Computed values

Fe2TlS2 (I4/mmm), (100) surface, 3.6 Å film by HSE → calculated E$_{g}$ 0.0 eV
Zr2N2S (P-3m1), (11-20) surface, 5.4 Å film by HSE → calculated E$_{g}$ 1.7 eV; vs expt.: Zr2N2S (P63/mmc): optical gap = 2.9 eV (film, nanostructure, 99 nm, ellipsometry)
ordered In$_{0.5}$Ga$_{0.5}$S$_{0.5}$Se$_{0.5}$ (#156), ultrathin sheet, 1L by HSE06+D3 → calculated E$_{g}$ 2.3 eV
Ti$_{2}$Pt$_{3}$Zn(100) surface (#12), 8.2 Å slab by WC → calculated E$_{g}$ 0.0 eV
Zr$_{2}$CrN$_{3}$(010) surface (#71), 9.0 Å slab by optPBE-vdW → calculated E$_{g}$ 0.0 eV
FeCo$_{3}$Ni$_{3}$ (#176) by r²SCAN → calculated E$_{g}$ 0.0 eV
Zr$_{2}$S(11-20) surface (#164), 3.5 Å slab by HISS → calculated E$_{g}$ 0.0 eV
B$_{4}$P$_{2}$AsSb(010) surface (#8), 6.7 Å slab by GGA-PBEsol → calculated E$_{g}$ 0.4 eV
V5Mo4Rh (P4/mmm) by HSE12 → calculated E$_{g}$ 0.0 eV
Ca$_{3}$Zn$_{2}$Si$_{4}$(010) surface (#12), 8.2 Å slab by r²SCAN → calculated E$_{g}$ 0.0 eV
YbPtGe(010) surface (#62), 6.5 Å slab by HISS → calculated E$_{g}$ 0.0 eV; vs expt.: bulk YbPtGe (Pnma): band gap = 0 eV (a metal, no gap)
Rb3NbSe2Te2 (Fmm2) by HISS → calculated E$_{g}$ 2.4 eV
VMo (Fd-3m), (311) surface, 11.0 Å film by HSE → calculated E$_{g}$ 0.0 eV
CuNiZn$_{2}$Si (#10) by HSEsol → calculated E$_{g}$ 0.0 eV
PtGe$_{2}$(110) surface (#58), 12.7 Å slab by HSE → calculated E$_{g}$ 0.0 eV; vs expt.: bulk PtGe2 (Pnnm): band gap = 0 eV (metallic, no gap)
Sr$_{4}$Au$_{2}$N(001) surface (#139), 15.7 Å slab by HSE → calculated E$_{g}$ 0.0 eV
InAl5Sb5As (Pm) by HSE06@PBE → calculated E$_{g}$ 1.3 eV
ordered Ba$_{0.5}$Sr$_{0.5}$ZrAs$_{2}$O$_{8}$ (#12) by r2SCAN50 → calculated E$_{g}$ 9.3 eV
LaRh (P21/m) by GGA-PBEsol → calculated E$_{g}$ 0.0 eV
TiN (#189) by LAK → calculated E$_{g}$ 0.0 eV; vs expt.: TiN (phase not stated): band gap = 0 eV (metallic, no gap)
CsLiPbSe$_{2}$(110) surface (#12), 8.6 Å slab by MS1 → calculated E$_{g}$ 2.2 eV
In8TeSeS2 (Cm) by r²SCAN → calculated E$_{g}$ 0.0 eV
Pt2CuGa (I4/mmm), (100) surface, 7.9 Å film by HSE → calculated E$_{g}$ 0.0 eV
TaNiB (#63) by HSE12s → calculated E$_{g}$ 0.0 eV